DFT results

Bi3AlO6 [R3] / DFT-LDA (remark: doubtful: it includes the strain energy of another functional's geometry) / formation energy: -1.9 eV per atom
Ba2CaHf3O9 [Amm2], uniaxially strained by -1.2% along [100] / PET-OMAD-S (machine-learned potential) / strain energy E_s: 1.883 meV per atom / uniaxial stress (tension positive): -3.606 GPa
AgCoAsCl [R3m] / GGA-PBEsol / reciprocal of the direction-averaged inverse hole effective mass: 4.088 m₀
La8Co4O17 [C2] / PBE+U / lattice parameter a: 11.20 Å / b: 10.90 Å / c: 7.001 Å / interaxial angle β in the conventional cell: 114.1 degrees
ε-InSe [P-6m2] / PET-MAD-S 1.6+D3(BJ) (machine-learned potential) / c44: 9.45 GPa
InCu3O2 [Cmme] / r²SCAN+D4 / formation energy: -0.5 eV per atom
CdZnSSe [Cm], +3% biaxial strain in the (010) plane, other dimensions held / HSE06@PBE / computed E_g: 1.6 eV; vs experiment: Cd0.5Zn0.5S0.5Se0.5 (wurtzite, P63mc): band gap 2.45 eV (film, 300 K, optical transmission)
PbZnSeTe [P3m1] / DFT-LDA / formation energy: -0.3 eV per atom
NiCuAl2 [P4/mmm], -1% (001) biaxial strain / TPSS / density of states within about 0.2 eV of the Fermi energy: 0.219 states/eV per atom
Sn5Ge3O8 [Cm] / DFT-LDA (remark: doubtful: it includes the strain energy of another functional's geometry) / formation energy: -1.4 eV per atom
Sn3Ge2 [P4/mbm], uniaxially strained by -0.5% along [110] / DFT-LDA / density of states within about 0.2 eV of the Fermi energy: 0.468 states/eV per atom / strain energy E_s: 0.176 meV per atom / uniaxial stress (tension positive): -0.261 GPa
BaPt2S3 [P41212], +1.6% (001) biaxial strain / GGA-PBE / strain perpendicular to the (001) plane: -1.325 %
SmMn2Si2 [I4/mmm] / LAK (remark: doubtful: it includes the strain energy of another functional's geometry) / formation energy: -0.2 eV per atom
L12 MgAg3 / SCAN / formation energy: -0.2 eV per atom
GeSi2 [P3m1], -2.4% (11-20) biaxial strain / GGA-PBEsol (remark: without LO-TO splitting) / highest phonon wavenumber at q = 0 (without LO–TO splitting): 498 cm⁻¹
NbOI2 [C2], -2% uniaxial strain along [001] / r²SCAN+rVV10 (remark: without LO-TO splitting) / highest phonon wavenumber at q = 0 (without LO–TO splitting): 471 cm⁻¹; vs experiment: unstrained NbOI2 (C2): highest zone-centre phonon 612 cm⁻¹ (Raman)
MoRu [R-3m] / vdW-DF-cx / density of states within about 0.2 eV of the Fermi energy: 1.032 states/eV per atom / ⟨v_F⟩: 5.554 10⁵ m/s / energy relative to the P-3m1 phase: 8.25 meV per atom
RuCoNiGe6 [P3m1] / SevenNet-0 (machine-learned potential) / Voigt–Reuss–Hill shear modulus: 6.69 GPa / Young's modulus E in the Hill approximation: 19.68 GPa / c11: 123.5 GPa / c12: 101.3 GPa / c13: 102.2 GPa / c33: 153.7 GPa
SiBiI [P3m1] / DFT-LDA (remark: doubtful: it includes the strain energy of another functional's geometry) / formation energy: 0.0 eV per atom
B3NP2 [P3m1] / WC / electron band mass: 0.41 m₀
TiPd3Al2 [P-3m1] / GGA-PBEsol / computed E_g: 0.0 eV
LiIn5Te8 [C2] / PET-OMat-S+D3(BJ) (machine-learned potential) / bulk modulus: 25 GPa
LaLuO3 [R-3c] / MACE-MPA-0 (machine-learned potential) / lowest q = 0 optical phonon frequency ν_opt (minus sign if imaginary): -118.5 cm⁻¹
BVO4 [I-4], +1.6% uniaxial strain along [110] / GGA-PBE / reciprocal of the direction-averaged inverse hole effective mass: 2.173 m₀
Sc4HfGeSi2O14 [Cm] / MACE-MPA-0 (machine-learned potential) (remark: without LO-TO splitting) / highest phonon wavenumber at q = 0 (without LO–TO splitting): 995 cm⁻¹
CoO [R-3m] / GGA-PBEsol / formation energy: -0.7 eV per atom; vs experiment: CoO (Fm-3m): formation enthalpy -237.9 kJ/mol
Ga7AlP3As5 [Cm], -0.8% (001) biaxial strain / GGA-PBEsol / strain energy E_s: 1.470 meV per atom / ⟨σ_∥⟩ (tension positive): -1.117 GPa
TaVCN [P3m1] / GGA-PBEsol / density: 10.73 g cm⁻³ / average nearest-neighbor distance ⟨d_NN⟩: 2.130 Å / lattice parameter a: 2.907 Å / c: 5.458 Å / ⟨d_NN⟩ (V site, 6-fold coordination): 2.107 Å
rutile TiO2 [P42/mnm], +1% biaxial strain parallel to (001), zero out-of-plane strain / DFT-LDA / lowest q = 0 optical phonon frequency ν_opt (minus sign if imaginary): 75.30 cm⁻¹
LuScO3 [I4/mcm] / MACE-MPA-0 (machine-learned potential) / lowest q = 0 optical phonon frequency ν_opt (minus sign if imaginary): -270.1 cm⁻¹
Al3As2Sb [P3m1] / DFT-LDA / bulk modulus: 67 GPa
V2MoO8, sheet, +1% uniaxial strain along the shortest lattice vector / GGA-PBEsol / electron band mass: 0.87 m₀